Volume: theory against experiment

alluaudite-type NaFe3(PO4)3
- calculated, r²SCAN+U: 11.16 Å³/atom
- lab: 11.54 Å³/atom (diffraction)

CsCl-type TlI
- calculated, r2SCAN meta-GGA: 38.22 Å³/atom
- calculated, DFT (PBEsol): 35.36 Å³/atom
- calculated, PBE0: 38.57 Å³/atom
- calculated, rev-vdW-DF2: 37.07 Å³/atom
- calculated, DFT (PBE): 39.16 Å³/atom
- lab: 36.99 Å³/atom (diffraction)

gray As
- calculated, PBE+D3(BJ): 20.9 Å³/atom
- calculated, DFT (PBEsol): 20.86 Å³/atom
- calculated, MS2: 20.96 Å³/atom
- calculated, optB86b-vdW: 21.91 Å³/atom
- calculated, DFT-LDA: 20.42 Å³/atom
- lab: 21.33 Å³/atom (78 K, diffraction)
- lab: 21.30 Å³/atom (4 K, diffraction)
- lab: 21.53 Å³/atom (diffraction)
- lab: 21.52 Å³/atom (299 K, diffraction)

K3Nb3Si2O13 (P-62c)
- calculated, r2SCAN meta-GGA: 13.41 Å³/atom
- lab: 13.44 Å³/atom (293 K, diffraction)

Tm5Mg24 (I-43m)
- calculated, r2SCAN meta-GGA: 24.02 Å³/atom
- lab: 24.27 Å³/atom (diffraction)
- lab: 24.32 Å³/atom (diffraction)

Na2Cu2Si4O11 (P-1)
- calculated, DFT (PBE): 14.48 Å³/atom
- calculated, r²SCAN+U: 13.79 Å³/atom
- calculated, r2SCAN meta-GGA: 13.82 Å³/atom
- lab: 13.62 Å³/atom (298 K, diffraction)

Sn2OF5 (C2/m)
- calculated, DFT (PBE): 15.12 Å³/atom
- calculated, HSE06 hybrid DFT: 14.64 Å³/atom
- calculated, DFT-LDA: 13.65 Å³/atom
- calculated, r2SCAN meta-GGA: 14.31 Å³/atom
- calculated, DFT (PBEsol): 14 Å³/atom
- lab: 14.19 Å³/atom (293 K, diffraction)

C6H4Cl2CuN2 (P21/c)
- calculated, r²SCAN+rVV10: 13.03 Å³/atom
- lab: 13.65 Å³/atom (298 K, diffraction)
- lab: 13.67 Å³/atom (298 K, diffraction)

C2H6MnO6S (Fddd)
- calculated, r²SCAN+U+rVV10: 8.99 Å³/atom
- lab: 9.26 Å³/atom (291 K, diffraction)

TlHgAsS3 (Cmce)
- calculated, r²SCAN+rVV10: 25.07 Å³/atom
- lab: 25.02 Å³/atom (diffraction)

CsLiSO4 (Pnma)
- calculated, DFT (PBE): 17.14 Å³/atom
- calculated, PBE0: 16.56 Å³/atom
- calculated, DFT-LDA: 14.92 Å³/atom
- calculated, DFT (PBEsol): 16.13 Å³/atom
- calculated, HSE06 hybrid DFT: 16.59 Å³/atom
- lab: 16.19 Å³/atom (diffraction)
- lab: 16.25 Å³/atom (diffraction)

FeSe (P63/mmc)
- calculated, DFT (PBE): 15.92 Å³/atom
- calculated, DFT-LDA: 14.69 Å³/atom
- calculated, MACE-MPA-0 (machine-learned potential): 16.03 Å³/atom
- calculated, PET-OMat-S (machine-learned potential): 16.7 Å³/atom
- calculated, DFT (PBEsol): 14.76 Å³/atom
- lab: 17.02 Å³/atom (diffraction)

Rb3V5O14 (P31m)
- calculated, r²SCANh: 15.75 Å³/atom
- calculated, r²SCAN+U: 15.86 Å³/atom
- calculated, r2SCAN meta-GGA: 15.85 Å³/atom
- calculated, r²SCAN+rVV10: 15.2 Å³/atom
- lab: 15.76 Å³/atom (296 K, diffraction)

Li2Si3O7 (Pbcm)
- calculated, r2SCAN meta-GGA: 11.93 Å³/atom
- calculated, rigid-ion Morse (force field): 12.21 Å³/atom
- calculated, HSE06 hybrid DFT: 12.02 Å³/atom
- calculated, DFT (PBEsol): 12.05 Å³/atom
- calculated, PET-OMat-S (machine-learned potential): 12.35 Å³/atom
- lab: 11.95 Å³/atom (298 K, diffraction)

vacancy-ordered double perovskite Rb2PdI6
- calculated, DFT (PBEsol): 37.4 Å³/atom
- calculated, r²SCAN+rVV10: 38.3 Å³/atom
- calculated, DFT (PBE): 41.52 Å³/atom
- calculated, r2SCAN meta-GGA: 40.36 Å³/atom
- calculated, rev-vdW-DF2: 39.69 Å³/atom
- lab: 38.87 Å³/atom (diffraction)

KAu(NO3)4 (P21/c)
- calculated, r2SCAN meta-GGA: 14.5 Å³/atom
- lab: 14.33 Å³/atom (diffraction)